| Crystal | Space group | System | Functional | Remark | Result | lab value |
|---|---|---|---|---|---|---|
| B2 ScAl | Pm-3m | - | LDA | - | volume 18.1 Å³ per atom | - |
| AlSb | F-43m | - | PBEsol | - | volume 29.2 Å³ per atom | volume = 28.86 Å³/atom (diffraction) |
| CsRbSn2Cl6 | P4/mmm | at 3 GPa | PBEsol | - | change in volume -9.029 % | - |
| KBaTiNbO₆ | F4̄3m | - | PBEsol | without LO-TO splitting | highest zone-center phonon 814 cm⁻¹ | - |
| TiPtSi | F4̄3m | - | CHGNet 0.3.0 (machine-learned potential) | - | volume 17.0 Å³ per atom | - |
| NiAs-type CrTe | - | +2% strain along [112̄0], no Poisson relaxation | SCAN | - | magnetic moment 2.00 μB per atom | unstrained CrTe (P63/mmc): saturation moment per atom = 1.2 μB (extrapolated to 0 K) |
| Ni2PtPd | I4/mmm | - | PET-OMat-S (machine-learned potential) | - | elastic constant C44 109.5 GPa; Poisson's ratio (Hill average) 0.327; longitudinal speed of sound in a polycrystal 4.752 km/s; transverse speed of sound in a polycrystal 2.407 km/s; elastic Debye temperature 339.6 K | - |
| RhIrAl₂ | P4/mmm | - | PET-OMat-S (machine-learned potential) | - | volume 13.6 Å³ per atom | - |